{"formula": "MoN", "sg": "P-6m2", "xc": "r²SCAN", "shear modulus μ [GPa]": 224, "elastic modulus [GPa]": 560, "lab value": "MoN (P63mc): shear modulus 190 GPa (ultrasonic sound velocities)"}
{"formula": "K6Ca4Mn10Sn3Sb7", "sg": "P4mm, #99", "xc": "PBEsol", "shear modulus μ [GPa]": 20, "elastic modulus [GPa]": 48}
{"formula": "FeCoP2", "sg": "P21/m", "xc": "r²SCAN", "shear modulus μ [GPa]": 143, "elastic modulus [GPa]": 350}
{"formula": "TlInS2-III", "xc": "r²SCAN", "shear modulus μ [GPa]": 25, "elastic modulus [GPa]": 65}
{"formula": "MnCo2Ni", "sg": "Fm-3m, #225", "xc": "r²SCAN", "shear modulus μ [GPa]": 82, "elastic modulus [GPa]": 213}
{"formula": "Mg6Si4C4O7", "sg": "P-3m1", "xc": "PBEsol", "shear modulus μ [GPa]": 138, "elastic modulus [GPa]": 329}
{"formula": "KSc2ZrO2N2", "sg": "R-3m, #166", "xc": "r2SCAN+rVV10", "shear modulus μ [GPa]": 105, "elastic modulus [GPa]": 257}
{"formula": "Rb3P6N11", "sg": "P4bm, #100", "xc": "PBEsol", "shear modulus μ [GPa]": 95, "elastic modulus [GPa]": 234}
{"formula": "NaAlAs4", "sg": "Pnma, #62", "xc": "r2SCAN+rVV10", "shear modulus μ [GPa]": 23, "elastic modulus [GPa]": 58}
{"formula": "RbKLiFeF6", "sg": "F-43m, #216", "xc": "r²SCAN", "shear modulus μ [GPa]": 27, "elastic modulus [GPa]": 69}
{"formula": "Mg3Au4Zn", "sg": "P4/mmm, #123", "xc": "r²SCAN", "shear modulus μ [GPa]": 30, "elastic modulus [GPa]": 81}
{"formula": "Lu5BiPtSn5O21", "sg": "P-3m1, #164", "xc": "r²SCAN", "shear modulus μ [GPa]": 102, "elastic modulus [GPa]": 260}
{"formula": "Ag4CuI5", "sg": "P-1", "xc": "r2SCAN+rVV10", "shear modulus μ [GPa]": 7, "elastic modulus [GPa]": 18}
{"formula": "Rb3As9P2", "sg": "Pbcn, #60", "xc": "r2SCAN+rVV10", "shear modulus μ [GPa]": 4.3, "elastic modulus [GPa]": 11.6}
{"formula": "PbS2", "sg": "C2/c", "xc": "r2SCAN+rVV10", "shear modulus μ [GPa]": 15, "elastic modulus [GPa]": 40}
{"formula": "BaAl2Sb2O7", "sg": "R32", "xc": "r2SCAN+rVV10", "shear modulus μ [GPa]": 25, "elastic modulus [GPa]": 66}
{"formula": "BeIn2Te4", "sg": "I-4", "xc": "r²SCAN", "shear modulus μ [GPa]": 19, "elastic modulus [GPa]": 47}
{"formula": "K2Cd17", "sg": "R-3m, #166", "xc": "PBEsol", "shear modulus μ [GPa]": 16, "elastic modulus [GPa]": 42}
{"formula": "LiCu3Ti2O6", "sg": "P63/mcm", "xc": "r2SCAN+U", "shear modulus μ [GPa]": 47, "elastic modulus [GPa]": 125}
{"formula": "WMoTe4", "sg": "Cm", "xc": "r²SCAN", "shear modulus μ [GPa]": 19, "elastic modulus [GPa]": 46}
{"formula": "YRu2Si2", "sg": "I4/mmm, #139", "xc": "r2SCAN+rVV10", "shear modulus μ [GPa]": 89, "elastic modulus [GPa]": 227}
{"formula": "Sc4Ga4Ti7GeNb4Sb4O48", "sg": "Cm, #8", "xc": "r²SCAN", "shear modulus μ [GPa]": 101, "elastic modulus [GPa]": 260}
{"formula": "rock-salt LaN", "sg": "Fm-3m, #225", "xc": "r²SCAN", "shear modulus μ [GPa]": 72, "elastic modulus [GPa]": 183}
{"formula": "K2PtTe", "sg": "P63/mmc", "xc": "r2SCAN+rVV10", "shear modulus μ [GPa]": 16, "elastic modulus [GPa]": 42}